Computed values

Within PBE+D3(BJ), orthorhombic Se8SnW3 (space group Pmm2) is found to have an E_f of -0.3 eV atom⁻¹.

Within r2SCAN+rVV10, orthorhombic B2NbTa (space group Amm2) (uniaxial strain ∥ [100]: +3%, transverse dimensions constant) is found to have an electronic DOS in a window of about ±0.2 eV centered on the Fermi energy of 0.205 states/eV per atom.

As measured, ZrO2 (Fm-3m) has a band gap of 5.8 eV (cubic fluorite, indirect). Within r²SCAN, cubic zirconium oxide (space group Fm-3m) is found to have a calculated E_g of 4.0 eV.

tetragonal MoOS (space group P4/nmm) was studied in PET-OMat-S (machine-learned potential) (remark: without LO-TO splitting), where its highest phonon wavenumber at q = 0 (without LO–TO splitting) equals 647 cm-1.

Within r²SCAN, Ge3C (space group P-4m2) (+3.6% shear strain between [100] and [001]) is found to have an electronic DOS in a window of about ±0.2 eV centered on the Fermi energy of 0.082 states/eV per atom.

Within GLLB-SC, high quartz (silicon dioxide) (+1% equibiaxial strain in (0001)) (remark: doubtful) is found to have a harmonic mean of the directional hole effective masses of 3.101 m0.

Within HSE06+D3(BJ), orthorhombic Cd5S3SeTe (space group Imm2) is found to have a calculated minimum direct band gap of 1.401 eV.

Within rev-vdW-DF2, Cd4SSe2Te (space group P4mm) is found to have a volume of 24 A^3/atom.

monoclinic CoNi3Si4 (space group Pm) (-1.5% equibiaxial strain in (010)) was studied in PBEsol, where its electronic DOS in a window of about ±0.2 eV centered on the Fermi energy equals 0.266 states/eV per atom, its strain energy per atom equals 1.162 meV/atom and its mean in-plane stress σ_∥ (positive = tensile) equals -1.107 GPa.

Within PBEsol, cubic palladium monogermanide (space group P213) (lattice parameters set to CoGe values) (remark: doubtful) is found to have an electronic DOS in a window of about ±0.2 eV centered on the Fermi energy of 0.225 states/eV per atom.

Within PBEsol, an isolated sheet of hafnium disulphide is found to have an average distance from each atom to its closest neighbor of 2.527 Å, a thickness between the outermost atoms of 2.889 Å, a lattice parameter a of 3.591 Å and an average Hf-site bond length (6 nearest neighbors) of 2.527 Å.

orthorhombic magnesium cobaltite (space group Pmmn) was studied in r²SCAN, where its B_0 equals 176 GPa.

Within HSEsol, rhombohedral Bi2FeO6Sc (space group R3) (-1.5% [0001] uniaxial strain) (remark: not the ground state) is found to have a largest on-site spin moment of 3.971 μB.

tetragonal O6RuSnSr2 (space group I4/m) (at 2.5 GPa) was studied in optB88-vdW, where its total magnetic moment per atom equals 0.2 μ_B/atom.

Within SevenNet-0 (machine-learned potential), Ta2CrC3 (space group Immm) (remark: without LO-TO splitting) is found to have a highest phonon wavenumber at q = 0 (without LO–TO splitting) of 570 cm-1.

Within MACE-MPA-0 (machine-learned potential), cubic Ag3CMg (space group Pm-3m) is found to have a volume of 17 A^3/atom.

Within MACE-MPA-0 (machine-learned potential), monoclinic HfO5W (space group C2) (+1.2% equibiaxial strain in (100)) is found to have a volume of 13 A^3/atom.

V2TaMoO8 (space group Cmmm) was studied in MS2, where its electronic DOS in a window of about ±0.4 eV centered on the Fermi energy equals 0.232 states/eV per atom, its spin polarization around the Fermi energy equals 89.85 % and its largest on-site spin moment equals 1.591 μB.

trigonal AlAs2GaN4 (space group P3m1) was studied in WC (remark: doubtful: it includes the strain energy of another functional's geometry), where its E_f equals 0.0 eV atom⁻¹.

Within revPBE, CuRhO2 (space group I41/amd) is found to have a lowest Γ-point phonon frequency excluding acoustic modes (imaginary reported as negative) of 44.47 cm-1.

Within PBE+U, rhombohedral MnO12Re2Sr4 (space group R3m) is found to have a largest on-site spin moment of 4.430 μB.

Within PBE, Ag2As2S3Te3 (space group Cm) (+1% biaxial strain in the (001) plane) is found to have a longest Ag–X distance (X = first-shell neighbor) of 3.080 Å and an out-of-plane strain ε_⊥ for the (001) orientation of -0.739 %.

rhombohedral Br3Cl3Rb2Te (space group R3m) (+3% [11-20] uniaxial strain) was studied in PBEsol, where its calculated minimum direct band gap equals 2.395 eV.

Within PET-OMAD-S (machine-learned potential), trigonal AlGaN2 (space group P3m1) is found to have a B_0 of 189 GPa.

monoclinic S5Se3Sn4 (space group Cm) (-3% [010] uniaxial strain) was studied in PBE+D3(BJ), where its strain energy per atom equals 7.553 meV/atom and its uniaxial tensile stress (negative in compression) equals -3.483 GPa.

Experimentally, unstrained TaN (ε, hexagonal B35) has a band gap of 0 eV (a metal, no gap). Within LDA, TaN (space group P63/mmc) (-1.5% biaxial strain in the (11-20) plane) is found to have a calculated E_g of 0.0 eV.

When unstrained BaMnSb2 (I4/mmm) is measured, the volume is 31.22 Å³/atom (diffraction). Within MACE-MPA-0 (machine-learned potential), tetragonal BaMnSb2 (space group I4/mmm) (-0.75% [001] uniaxial strain) is found to have a volume of 31 A^3/atom.

NiPd3Ge4 (space group Pm) (+1.2% biaxial strain in the (001) plane) was studied in PBEsol, where its longest Pd–X distance (X = first-shell neighbor) equals 2.965 Å and its out-of-plane strain ε_⊥ for the (001) orientation equals -1.359 %.

WMoS3Se (space group P3m1) (-2% biaxial strain in the (0001) plane) was studied in rev-vdW-DF2, where its harmonic mean of the directional hole effective masses equals 0.847 m0.

Within PBE+D3(BJ), W2S3Se (space group P3m1) (+1% biaxial strain in the (0001) plane) (remark: doubtful) is found to have a static relative permittivity of 12.

Hf2GeO6 (space group P-3m1) was studied in PBE, where its harmonic mean of the directional hole effective masses equals 1.001 m0.

Measurements on Sc2O3 (Ia-3) find a volume of 11.96 Å³/atom (diffraction). orthorhombic scandium(III) oxide (space group Pbcn) was studied in PBE, where its volume equals 12 A^3/atom.